{"formula": "monoclinic gold monoselenide", "sg": "C2/m", "case": "(010) surface, 5.6 Å film", "observed": "bulk AuSe (β, C2/m): band gap = 0.7 eV (bulk)", "xc": "DFT (LDA)", "computed band gap [eV]": 0.00}
{"formula": "orthorhombic strontium iodide", "sg": "Pnma", "case": "(100) surface, 6.3 Å film", "xc": "HSE06@PBE", "computed band gap [eV]": 4.91}
{"formula": "MgLu2Ga", "sg": "Fm-3m", "xc": "SCAN", "computed band gap [eV]": 0.00}
{"formula": "AgP2BiSe6", "sg": "R-3", "case": "sheet, 2 layers", "observed": "bulk AgP2BiSe6 (R-3): band gap = 1.4 eV (powder, 295 K, diffuse reflectance)", "xc": "PBE0@PBE", "remark": "doubtful: the k-mesh, or the interpolation on it, may be too coarse", "computed band gap [eV]": 2.99}
{"formula": "InGaO3 II", "observed": "InGaO3 (β-Ga2O3 type, C2/m): band gap = 3.3 eV (approximate)", "xc": "PBEsol+D3(BJ)", "computed band gap [eV]": 1.41}
{"formula": "orthorhombic HfZrWN3", "sg": "Imm2", "case": "(010) surface, 8.9 Å film", "xc": "DFT (LDA)", "computed band gap [eV]": 0.00}
{"formula": "zinc-blende ZnSe", "case": "(110) surface, 10.0 Å film", "observed": "bulk ZnSe (F-43m): band gap = 2.82 eV", "xc": "DFT-PBEsol", "computed band gap [eV]": 1.79}
{"formula": "MgF2", "sg": "Pa-3", "case": "(001) surface, 7.4 Å film", "observed": "bulk MgF2 (P42/mnm): optical gap = 11.8 eV (single crystal, approximate one-photon absorption edge)", "xc": "DFT-PBEsol", "computed band gap [eV]": 5.52}
{"formula": "rhombohedral BiNbC2", "sg": "R3m", "case": "sheet, 4 layers", "xc": "vdW-DF", "computed band gap [eV]": 0.00}
{"formula": "monoclinic MgSb2", "sg": "P2_1/m", "case": "(100) surface, 9.1 Å film", "xc": "DFT-PBEsol", "computed band gap [eV]": 0.00}
{"formula": "orthorhombic dicalcium cuprate", "sg": "Immm", "observed": "band gap = 1.7 eV (electron spectroscopy)", "xc": "DFT (LDA)", "computed band gap [eV]": 0.00}
{"formula": "rhombohedral SrCa2Ga3Ge3H3", "sg": "R3", "xc": "DFT-r2SCAN", "computed band gap [eV]": 0.77}
{"formula": "rhombohedral aluminium oxide", "sg": "R3m", "observed": "Al2O3 (sapphire, R-3c): band gap = 9.0 eV (300 K)", "xc": "SCAN", "computed band gap [eV]": 5.02}
{"formula": "15R-zinc(II) sulfide", "case": "(11-20) surface, 3.8 Å film", "observed": "bulk ZnS (cubic, F-43m): band gap = 3.68 eV (298 K)", "xc": "HSE06+D4", "computed band gap [eV]": 4.10}
{"formula": "scheelite-type bismuth(III) arsenate", "xc": "LAK", "computed band gap [eV]": 3.62}
{"formula": "rhombohedral PbSnSeTe", "sg": "R3m", "case": "(11-20) surface, 4.5 Å film", "xc": "PBE0@PBE", "computed band gap [eV]": 2.36}
{"formula": "cubic ordered Zn0.25Cd0.75S", "sg": "P-43m", "xc": "HSE06@PBE", "computed band gap [eV]": 2.28}
{"formula": "triclinic ordered Al0.25Ga0.75N", "sg": "P1", "observed": "Al0.25Ga0.75N (alloy): optical gap = 4.2 eV (film, nanostructure, 10 K, approximate absorption edge, waveguide layer in GaN quantum dot heterostructure, photoluminescence excitation)", "xc": "SCAN", "computed band gap [eV]": 2.78}
{"formula": "MgSiP2", "sg": "Pna21", "observed": "MgSiP2 (chalcopyrite, I-42d): band gap = 2.34 eV (UV-vis-NIR transmittance)", "xc": "HSE06@PBE", "computed band gap [eV]": 2.54}
{"formula": "orthorhombic palladium monosilicide", "case": "(100) surface, 5.5 Å film", "observed": "bulk PdSi (B31, Pnma): band gap = 0 eV (a metal, no gap)", "xc": "DFT-r2SCAN", "computed band gap [eV]": 0.00}
{"formula": "tetragonal LuSiGeNbO8", "sg": "I-4m2", "xc": "DFT-PBE", "computed band gap [eV]": 2.87}
{"formula": "LiInSe2", "sg": "Pna21", "observed": "band gap = 2.83 eV (300 K, UV-vis-NIR transmission)", "xc": "PBE0@PBE", "computed band gap [eV]": 3.12}
{"formula": "alpha-quartz silicon dioxide", "sg": "P3_221", "case": "(0001) surface, 9.1 Å film", "observed": "bulk SiO2 (P3221): optical gap = 9.65 eV (low-loss EELS onset)", "xc": "RPBE+D3", "computed band gap [eV]": 3.90}
{"formula": "tetragonal PtCoCu4Ni2", "sg": "P4/mmm", "xc": "revPBE", "computed band gap [eV]": 0.00}
{"formula": "orthorhombic Sr3As4", "sg": "Fdd2", "case": "(010) surface, 8.9 Å film", "xc": "HSE06@PBE", "computed band gap [eV]": 1.24}
{"formula": "orthorhombic CoNiGeSi", "sg": "Pmc2_1", "xc": "AM05", "computed band gap [eV]": 0.00}
{"formula": "MgHgIn4S8", "sg": "F-43m", "xc": "DFT (LDA)", "computed band gap [eV]": 0.80}
{"formula": "Li4V2MoWO8", "sg": "P-1", "xc": "DFT-r2SCAN", "computed band gap [eV]": 0.00}
{"formula": "monoclinic IrPd3", "sg": "P2_1/m", "case": "(010) surface, 5.8 Å film", "xc": "PW91", "computed band gap [eV]": 0.00}
{"formula": "monoclinic PtCdAl4", "sg": "C2/m", "xc": "DFT-PBEsol", "computed band gap [eV]": 0.00}
{"formula": "M-carbon (C)", "sg": "C2/m", "observed": "C (diamond, Fd-3m): band gap = 5.3 eV (300 K)", "xc": "rSCAN", "computed band gap [eV]": 3.61}
{"formula": "monoclinic SbNbCl8", "sg": "P2", "xc": "DFT-PBE", "computed band gap [eV]": 1.47}